{"compound": "PtTi4Al5", "space_group": "P4/m", "method": "SevenNet-l3i5 (machine-learned potential)", "remark": "doubtful: it relaxed to a cell whose proportions differ from the given one's by over 8%", "volume [Å³ per atom]": 15.8}
{"compound": "SrPt4Sn", "space_group": "F-43m", "method": "BEEF-vdW", "volume [Å³ per atom]": 19.9}
{"compound": "Ir4CoAl5", "space_group": "P4/mmm", "method": "DFT (PBEsol)", "volume [Å³ per atom]": 13.0}
{"compound": "WFe3Si2", "space_group": "P4/mmm", "method": "PET-OMAD-S (machine-learned potential)", "volume [Å³ per atom]": 11.1}
{"compound": "Al6NP4As", "space_group": "P3m1", "system": "at 2 GPa", "method": "GFN1-xTB (tight binding)", "volume [Å³ per atom]": 19.5}
{"compound": "BaScAgSe3", "space_group": "P21/m", "system": "(001) in-plane biaxial strain of +0.8%", "method": "PET-OMat-S (machine-learned potential)", "volume [Å³ per atom]": 26.8}
{"compound": "C2H6Cl2SSe", "space_group": "P21", "method": "SevenNet-l3i5+D3(BJ) (machine-learned potential)", "remark": "doubtful: it relaxed to a cell whose proportions differ from the given one's by over 8%", "volume [Å³ per atom]": 13.7, "measured": "volume 13.97 Å³/atom (100 K, diffraction)"}
{"compound": "C18H12N6NiS4", "space_group": "P-1", "system": "at 3 gigapascals", "method": "r²SCAN+rVV10", "volume [Å³ per atom]": 10.7, "measured": "C18H12N6NiS4 (P-1) at ambient pressure: volume 12.39 Å³/atom (15 K, diffraction)"}
{"compound": "Y2TaAs3O", "space_group": "Immm", "method": "HSE06 hybrid DFT", "volume [Å³ per atom]": 21.1}
{"compound": "MnCo7", "space_group": "P-6m2", "method": "DFT-LDA", "remark": "doubtful", "volume [Å³ per atom]": 9.9}
{"compound": "BaCdGeS4", "space_group": "P21/m", "method": "r2SCAN meta-GGA", "volume [Å³ per atom]": 25.3}
{"compound": "Co3Pt5", "space_group": "P4/mmm", "method": "SCAN+rVV10", "volume [Å³ per atom]": 13.4}
{"compound": "Ag3Al5", "space_group": "Pmmm", "method": "MS-PBEl", "volume [Å³ per atom]": 16.6}
{"compound": "PbCd4Se5", "space_group": "Imm2", "method": "r2SCAN meta-GGA", "volume [Å³ per atom]": 30.8}
{"compound": "Cd3HgSe4", "space_group": "Pmm2", "method": "mBEEF", "volume [Å³ per atom]": 29.4}
{"compound": "TiNiAgAl", "space_group": "F-43m", "method": "DFT (PBEsol)", "volume [Å³ per atom]": 14.1}
{"compound": "Ag4WO5", "space_group": "I4/m", "system": "+1% biaxial strain in the (001) plane", "method": "r2SCAN meta-GGA", "volume [Å³ per atom]": 14.0}
{"compound": "Hf4N", "space_group": "Cmce", "method": "r2SCAN meta-GGA", "volume [Å³ per atom]": 18.4}
{"compound": "Cr5Fe", "space_group": "Cmmm", "method": "r2SCAN meta-GGA", "remark": "doubtful: two programs disagree under PBEsol", "volume [Å³ per atom]": 12.5}
{"compound": "LiMgPtBi", "space_group": "F-43m", "method": "HSE06 hybrid DFT", "volume [Å³ per atom]": 18.2}
{"compound": "Rb2NiF5", "space_group": "P4/mmm", "system": "spin-paired calculation", "method": "DFT (PBEsol)", "volume [Å³ per atom]": 17.7}
{"compound": "FePtNi4", "space_group": "Cmmm", "system": "+3% biaxial strain in the (100) plane", "method": "SevenNet-0 (machine-learned potential)", "volume [Å³ per atom]": 12.0}
{"compound": "HfZrSnSe6", "space_group": "P3m1", "method": "DFT (PBEsol)", "volume [Å³ per atom]": 24.4}
{"compound": "Ba2NbMoO6", "space_group": "Fm-3m", "system": "at 10 gigapascals", "method": "MS-PBEl", "remark": "not the ground state; doubtful: the cell isn't fully relaxed", "volume [Å³ per atom]": 13.0}
{"compound": "MgBeZn4S6", "space_group": "Cm", "method": "PET-MAD-S 1.6 (machine-learned potential)", "volume [Å³ per atom]": 19.1}
{"compound": "C6H4BCl3N2S", "space_group": "C2/m", "method": "r²SCAN+D3(BJ)+SOC", "volume [Å³ per atom]": 14.0}
{"compound": "D019 WCo3", "space_group": "P63/mmc", "system": "+1.2% biaxial strain in the (0001) plane", "method": "EAM (force field)", "volume [Å³ per atom]": 12.3, "measured": "unstrained WCo3 (P63/mmc): volume 11.69 Å³/atom (diffraction)"}
{"compound": "VMo2NbO8", "space_group": "P2/m", "method": "r2SCAN meta-GGA", "volume [Å³ per atom]": 10.9}
{"compound": "NpNi2Ge2", "space_group": "I4/mmm", "method": "HSE06 hybrid DFT", "remark": "not the ground state", "volume [Å³ per atom]": 15.9}
{"compound": "SrMnSO6", "space_group": "P312", "method": "SCAN+rVV10", "volume [Å³ per atom]": 11.6}
{"compound": "Sc2Pd3ZnSi4", "space_group": "P-4m2", "method": "vdW-DF3-opt1", "volume [Å³ per atom]": 15.9}
{"compound": "Cu5Al4", "space_group": "I4/mmm", "method": "r2SCAN meta-GGA", "volume [Å³ per atom]": 12.9}